| compound | symmetry | case | measured | method | remark | result |
|---|---|---|---|---|---|---|
| H2ZrTeO6 | R-3 | - | - | GGA-PBE | doubtful | harmonic mean of the directional hole effective masses 1.135 m_e |
| marcasite FeS2 | Pnnm | - | highest zone-centre phonon 455 cm⁻¹ (Raman scattering) | GGA-PBE | without LO-TO splitting | highest Γ-point phonon frequency 454 1/cm |
| Nb3WSi2 | C2 | - | - | DFT-LDA | - | electronic density of states near the Fermi level (within about 0.4 eV) 0.733 states/eV per atom |
| galena (PbS) | Fm-3m | - | smallest direct gap 0.41 eV (rocksalt, 300 K) | GW (G0W0 from PBE) | - | computed lowest direct band-gap energy E_dir 0.592 eV |
| AlB2P3 | Fmm2 | - | - | DFT-LDA | - | computed bandgap energy 0.00 eV |
| Lu2NiSn3 | P63/mmc | - | - | GGA-PBE | - | magnetic moment 0.00 μ_B/atom |
| CoNiCu | Imm2 | - | - | WC | - | magnetic moment 0.74 μ_B/atom |
| Cd3Hg3S4Se2 | Cm | -0.8% [100] uniaxial strain | - | SevenNet-0 (machine-learned potential) | - | average volume per atom 27.8 Å³/atom |
| CaMg4Hf | P-6m2 | - | - | MACE-MPA-0 (machine-learned potential) | - | average volume per atom 24.9 Å³/atom |
| rock-salt TiN | - | (001) biaxial strain, ε = -0.75% | - | MEAM (force field) | - | min. optical phonon freq. at Γ (imag. as negative) 434.2 1/cm |
| Li2Fe3TeO8 | P63mc | +1.5% biaxial strain in the (0001) plane | - | GGA-PBE | - | magnetic moment 0.97 μ_B/atom |
| VNbC2 | P-6m2 | - | - | MACE-MPA-0 (machine-learned potential) | - | min. optical phonon freq. at Γ (imag. as negative) 105.6 1/cm |
| Ga2AlBN4 | R3m | - | - | GGA-PBEsol | - | average volume per atom 9.8 Å³/atom |
| 4H-SiC | - | +2.25% (0001) biaxial strain, out-of-plane dimension fixed | unstrained SiC (3C (zinc blende), F-43m): highest zone-centre phonon 797.5 cm⁻¹ (292 K, FTIR reflectance) | MEAM (force field) | without LO-TO splitting | highest Γ-point phonon frequency 1161 1/cm |
| PbHfO2S | P4/mmm | - | - | SevenNet-l3i5 (machine-learned potential) | - | enthalpy of formation -2.01 eV per atom |
| HfSnO4 | Cmmm | +1.2% [100] uniaxial strain | - | GGA-PBEsol | - | average volume per atom 12.4 Å³/atom |
| Lu2AgTl | Fm-3m | at 6 GPa | - | r²SCAN | doubtful: the pseudopotential, basis or grid may have caused an error; without LO-TO splitting | highest Γ-point phonon frequency 115 1/cm |
| MgLi2SiO4 | P-3m1 | - | - | SevenNet-0 (machine-learned potential) | - | min. optical phonon freq. at Γ (imag. as negative) -210.7 1/cm |
| Na2SrCdSb2 | Pmc21 | - | - | PET-MAD-S 1.6 (machine-learned potential) | - | average volume per atom 29.4 Å³/atom |
| PbHgO2 | Pmma | - | - | r²SCAN | - | computed bandgap energy 0.00 eV |
| SnGe | I-4m2 | +1% [110] uniaxial strain | - | GFN1-xTB (tight binding) | - | average volume per atom 20.1 Å³/atom |
| MnTiO3 | R3c | at 8 GPa | - | PBE+U | - | magnetic moment 0.00 μ_B/atom |
| Cs3CoO3 | P21/c | - | - | PBE+U | - | average volume per atom 25.7 Å³/atom |
| PbGe5 | C2/m | +3% [100] uniaxial strain | - | WC | - | electronic density of states near the Fermi level (within about 0.4 eV) 0.205 states/eV per atom; uniaxial tensile stress (negative in compression) 2.233 GPa |
| HfZrGe2O8 | C2/m | - | - | GGA-PBE | - | minimum first-shell coordination distance d_min of Hf 2.055 Å; maximum distance from Hf to its first-shell neighbors 2.115 Å |
| K2Ca2AsSb | P4mm | - | - | PET-OMAD-S (machine-learned potential) | - | enthalpy of formation -0.82 eV per atom |
| In8SnSiO16 | P-1 | at 6 GPa | - | TPSS | doubtful | harmonic mean of the directional hole effective masses 8.143 m_e |
| TaNbO5 | Pmn21 | - | - | GGA-PBE | - | average volume per atom 14.2 Å³/atom |
| W4S7Te | Cm | uniaxial strain ∥ [100]: +1.6%, transverse dimensions constant | - | DFT-LDA | - | computed bandgap energy 0.83 eV |
| WMoSe2Te2 | P-6m2 | +0.75% [1-100] uniaxial strain | - | rVV10 | - | min. optical phonon freq. at Γ (imag. as negative) 21.35 1/cm |
| Cd2SnO4 | Imma | constrained to the Zn2SnO4 lattice | - | r²SCAN | doubtful | harmonic mean of the directional hole effective masses 1.570 m_e |
| WN2 | P-6m2 | - | - | GGA-PBE | - | computed bandgap energy 1.08 eV |